CaMgSb (space group I4/mmm, no. 139) by DFT-HSE06 -> lowest zone-center optical phonon frequency (negative if imaginary) 74.72 cm⁻¹
RbLaSnBr6 (space group P312, no. 149), +2% equibiaxial strain in (11-20), other strain components zero by DFT-r2SCAN -> lowest zone-center optical phonon frequency (negative if imaginary) 16.01 cm⁻¹, ⟨ε∞⟩ 3.098, static refractive index n(0) averaged over directions 1.760
PdFeOTe (space group P4/nmm) by DFT-r2SCAN (remark: doubtful: it relaxed to a cell whose proportions differ from the given one's by over 8%) -> lowest zone-center optical phonon frequency (negative if imaginary) 41.20 cm⁻¹
HfRu2B2 (space group I4/mmm), at 12 GPa by PET-MAD-S 1.6 (machine-learned potential) -> lowest zone-center optical phonon frequency (negative if imaginary) 119.5 cm⁻¹
MgZn3Se3Te (space group Amm2, no. 38) by DFT-r2SCAN -> lowest zone-center optical phonon frequency (negative if imaginary) 51.05 cm⁻¹, ⟨ε∞⟩ 6.153, static refractive index n(0) averaged over directions 2.480
GeS2 (space group Pna2_1, no. 33), cell parameters taken from SiS2 by DFT-PBEsol -> lowest zone-center optical phonon frequency (negative if imaginary) 69.60 cm⁻¹, ⟨ε∞⟩ 6.983, static refractive index n(0) averaged over directions 2.643 [measured: unstrained GeS2 (amorphous): refractive index = 2.2 (at 589 nm)]
behierite (BTaO4) by DFT-PBEsol -> lowest zone-center optical phonon frequency (negative if imaginary) 151.7 cm⁻¹, average lattice thermal conductivity at room temperature 47.58 W/(m K), κL perpendicular to c at room temperature 44.38 W/(m K), average κL at room temperature (isotopically pure) 47.72 W/(m K)
In6N3PAs2 (space group P31m), at 2 GPa by DFT-r2SCAN -> lowest zone-center optical phonon frequency (negative if imaginary) 51.96 cm⁻¹
AlGaSnI6 (space group R3), -0.5% uniaxial strain along [1-100] by rVV10 -> lowest zone-center optical phonon frequency (negative if imaginary) 25.81 cm⁻¹
Fe4Al3 (space group I4/mmm) by PET-OMat-S (machine-learned potential) -> lowest zone-center optical phonon frequency (negative if imaginary) 129.0 cm⁻¹
Ti2Sn (space group P6_3/mmc, no. 194) by PET-OMat-S (machine-learned potential) -> lowest zone-center optical phonon frequency (negative if imaginary) 48.13 cm⁻¹
Sc2AlN3 (space group C2/m, no. 12), [010]–[100] shear strain: +0.75% by DFT-PBEsol -> lowest zone-center optical phonon frequency (negative if imaginary) 159.5 cm⁻¹
La4Pd3O8 (space group I4/mmm, no. 139), -0.8% biaxial strain parallel to (001) by DFT-PBEsol -> lowest zone-center optical phonon frequency (negative if imaginary) 28.55 cm⁻¹
GeAs2S4 (space group R-3m) by DFT (LDA) -> lowest zone-center optical phonon frequency (negative if imaginary) 49.40 cm⁻¹
Ti2Rh2AsP (space group P-4m2) by PET-OMAD-S (machine-learned potential) -> lowest zone-center optical phonon frequency (negative if imaginary) 132.8 cm⁻¹
Sr2CaPt3Si6 (space group C2/m, no. 12) by SevenNet-0 (machine-learned potential) -> lowest zone-center optical phonon frequency (negative if imaginary) 40.30 cm⁻¹
EuMoCoP2 (space group I-4m2) by DFT-PBEsol -> lowest zone-center optical phonon frequency (negative if imaginary) 107.9 cm⁻¹
BaTiO3 (space group Amm2, no. 38), [010]–[001] shear strain: +1.5% by DFT-r2SCAN -> lowest zone-center optical phonon frequency (negative if imaginary) -72.47 cm⁻¹, ⟨ε∞⟩ 5.299, static refractive index n(0) averaged over directions 2.302 [measured: unstrained BaTiO3 (orthorhombic, Amm2): refractive index = 2.395 (at 589 nm, least principal value); unstrained BaTiO3 (tetragonal perovskite, P4mm): electronic permittivity = 5.3 (single crystal, ellipsometry)]
Ba2AuAs (space group Fm-3m) by vdW-DF -> lowest zone-center optical phonon frequency (negative if imaginary) 64.24 cm⁻¹
Zr2PtS3Se3 (space group P3m1, no. 156) by r2SCAN+D3(BJ) -> lowest zone-center optical phonon frequency (negative if imaginary) 24.16 cm⁻¹
LaBrClI (space group Pm), +1.12% shear strain between [100] and [010] by SevenNet-l3i5 (machine-learned potential) -> lowest zone-center optical phonon frequency (negative if imaginary) 49.66 cm⁻¹
LuBr2Cl (space group P1, no. 1), cell parameters taken from InBr2Cl by rVV10 -> lowest zone-center optical phonon frequency (negative if imaginary) 48.66 cm⁻¹
SnSi7 (space group Pmm2, no. 25) by DFT-PBEsol -> lowest zone-center optical phonon frequency (negative if imaginary) 73.79 cm⁻¹, average lattice thermal conductivity at room temperature 34.66 W/(m K), average κL at room temperature (isotopically pure) 37.10 W/(m K)
MoIr5 (space group Cmmm, no. 65), pressure: 12 GPa by DFT-PBEsol -> lowest zone-center optical phonon frequency (negative if imaginary) 120.4 cm⁻¹